| Compound | Symmetry | System | experiment | Functional | Result |
|---|---|---|---|---|---|
| InGaMgO4 | R3m | - | - | DFT-PBEsol | density 5.542 g/cm^3; ⟨dNN⟩ 1.988 Å; length of lattice vector a 3.345 Å; unit-cell parameter c 25.30 Å; average Mg-site bond length (4 nearest neighbors) 1.984 Å |
| Al2ScLuO6 | P3m1, no. 156 | - | - | DFT-PBE | density 5.072 g/cm^3; ⟨dNN⟩ 1.910 Å; length of lattice vector a 3.203 Å; unit-cell parameter c 13.63 Å; Al-site bond distance averaged over the first neighbor shell 2.373 Å |
| W4STe7 | Cm | - | - | rev-vdW-DF2 | density 9.337 g/cm^3; ⟨dNN⟩ 2.656 Å; length of lattice vector a 28.71 Å; lattice parameter b 3.487 Å; unit-cell parameter c 6.033 Å; angle between the a and c axes of the conventional cell 102.0 degrees |
| BaCaTiSnO6 | I-4, no. 82 | - | - | DFT-PBE | density 5.572 g/cm^3; ⟨dNN⟩ 2.126 Å; length of lattice vector a 5.670 Å; unit-cell parameter c 8.158 Å; average Ba-site bond length (12 nearest neighbors) 2.868 Å |
| Pb3Ge2Sn | P3m1, no. 156 | - | - | DFT-PBEsol | density 7.319 g/cm^3; ⟨dNN⟩ 2.709 Å; length of lattice vector a 4.507 Å; unit-cell parameter c 11.42 Å; average Pb-site bond length (4 nearest neighbors) 2.892 Å |
| Fe6GaSb | P-6m2, no. 187 | spins alternating (0001) planes | - | DFT-PBE | density 8.469 g/cm^3; ⟨dNN⟩ 2.526 Å |
| TiGeO4 | P21/c, no. 14 | - | - | DFT-PBE | density 4.990 g/cm^3; ⟨dNN⟩ 1.921 Å; length of lattice vector a 5.440 Å; lattice parameter b 4.548 Å; unit-cell parameter c 5.418 Å; angle between the a and c axes of the conventional cell 113.7 degrees |
| face-centered cubic Pd | - | - | density 12.03 g/cm³ (293 K), a = 3.89 Å (native mineral) | DFT (r2SCAN) | density 11.79 g/cm^3; ⟨dNN⟩ 2.767 Å; length of lattice vector a 3.914 Å; average Pd-site bond length (12 nearest neighbors) 2.767 Å |
| hcp Sc | - | - | density 2.989 g/cm³ (α, 273 K), a = 3.31, c = 5.28 Å (hexagonal) | DFT-PBEsol | density 3.156 g/cm^3; ⟨dNN⟩ 3.169 Å; length of lattice vector a 3.278 Å; unit-cell parameter c 5.084 Å; average Sc-site bond length (12 nearest neighbors) 3.223 Å |
| TaSbS5 | I4mm, no. 107 | - | - | DFT (r2SCAN) | density 3.202 g/cm^3; ⟨dNN⟩ 2.359 Å; length of lattice vector a 6.131 Å; unit-cell parameter c 12.78 Å; average S-site bond length (2 nearest neighbors) 2.582 Å |
| CoPtPdAg | Pmmm | - | - | DFT-PBE | density 12.89 g/cm^3; ⟨dNN⟩ 2.727 Å; length of lattice vector a 3.809 Å; lattice parameter b 3.903 Å; unit-cell parameter c 4.059 Å; average Ag-site bond length (12 nearest neighbors) 2.775 Å |
| HfW2Si6 | C2/m, no. 12 | - | - | DFT (r2SCAN) | density 9.218 g/cm^3; ⟨dNN⟩ 2.617 Å; length of lattice vector a 8.588 Å; lattice parameter b 3.240 Å; unit-cell parameter c 9.962 Å; angle between the a and c axes of the conventional cell 111.8 degrees |
| Hf4Zn3 | P6/mmm, no. 191 | - | - | DFT-PBEsol | density 12.19 g/cm^3; ⟨dNN⟩ 2.708 Å; length of lattice vector a 5.172 Å; unit-cell parameter c 5.351 Å; average Zn-site bond length (12 nearest neighbors) 2.859 Å |
| HfNb3O8 | Pmm2 | - | - | DFT-PBE | density 7.462 g/cm^3; ⟨dNN⟩ 2.036 Å; length of lattice vector a 3.588 Å; lattice parameter b 7.069 Å; unit-cell parameter c 5.135 Å; average Nb-site bond length (4 nearest neighbors) 2.044 Å |
| Mg2STe | P63mc | - | - | DFT-PBEsol | density 3.146 g/cm^3; ⟨dNN⟩ 2.532 Å; length of lattice vector a 4.277 Å; unit-cell parameter c 13.88 Å; average Mg-site bond length (4 nearest neighbors) 2.623 Å |
| CSiO4 | P21, no. 4 | - | - | DFT-PBEsol | density 2.921 g/cm^3; ⟨dNN⟩ 1.454 Å; length of lattice vector a 4.471 Å; lattice parameter b 4.269 Å; unit-cell parameter c 6.199 Å; angle between the a and c axes of the conventional cell 90.20 degrees |
| theta-TaN | P-6m2 | - | a = 2.94, c = 2.89 Å (single crystal, single-crystal XRD); TaN (hexagonal, P-62m): density 14.36 g/cm³ (theoretical density) | DFT-PBE | density 14.82 g/cm^3; ⟨dNN⟩ 2.236 Å; length of lattice vector a 2.950 Å; unit-cell parameter c 2.898 Å; average Ta-site bond length (6 nearest neighbors) 2.236 Å |
| chalcopyrite AgGaTe2 | - | - | density 6.05 g/cm³ (chalcopyrite, X-ray), a = 6.29, c = 11.95 Å (chalcopyrite, 298 K) | DFT (r2SCAN) | density 5.860 g/cm^3; ⟨dNN⟩ 2.679 Å; length of lattice vector a 6.357 Å; unit-cell parameter c 12.14 Å; average Te-site bond length (4 nearest neighbors) 2.714 Å |
| Ca2TiNbO6 | P4/mmm, no. 123 | - | - | DFT-PBEsol | density 4.387 g/cm^3; ⟨dNN⟩ 2.084 Å; length of lattice vector a 3.914 Å; unit-cell parameter c 7.830 Å; average Ca-site bond length (12 nearest neighbors) 2.772 Å |
| Au5HCl4 | I4/mmm, no. 139 | - | - | PBE+D3(BJ) | density 7.869 g/cm^3; ⟨dNN⟩ 2.195 Å; length of lattice vector a 10.93 Å; unit-cell parameter c 3.985 Å; average Cl-site bond length (2 nearest neighbors) 2.439 Å |
| δ-AuSn | P63/mmc, no. 194 | - | density 11.6 g/cm³ (NiAs type), a = 4.31, c = 5.51 Å (NiAs type) | DFT-PBEsol | density 11.63 g/cm^3; ⟨dNN⟩ 2.815 Å; length of lattice vector a 4.336 Å; average Au-site bond length (8 nearest neighbors) 2.838 Å |
| Hg3In2S6 | P3m1 | - | - | rev-vdW-DF2 | density 6.091 g/cm^3; ⟨dNN⟩ 2.544 Å; length of lattice vector a 4.114 Å; unit-cell parameter c 19.05 Å; average Hg-site bond length (4 nearest neighbors) 2.567 Å |
| zinc-blende SiGe | F-43m, no. 216 | -0.8% biaxial strain in the (110) plane | - | DFT-PBEsol | density 3.986 g/cm^3; ⟨dNN⟩ 2.384 Å; distance from germanium to the closest atom in its first coordination shell 2.384 Å; d_max from Ge to its first coordination shell 2.393 Å; (110) out-of-plane strain 0.393 % |
| Sr4SeS3 | Pm-3m, no. 221 | - | - | DFT-PBEsol | density 3.967 g/cm^3; ⟨dNN⟩ 3.019 Å; length of lattice vector a 6.037 Å; average Sr-site bond length (6 nearest neighbors) 3.019 Å |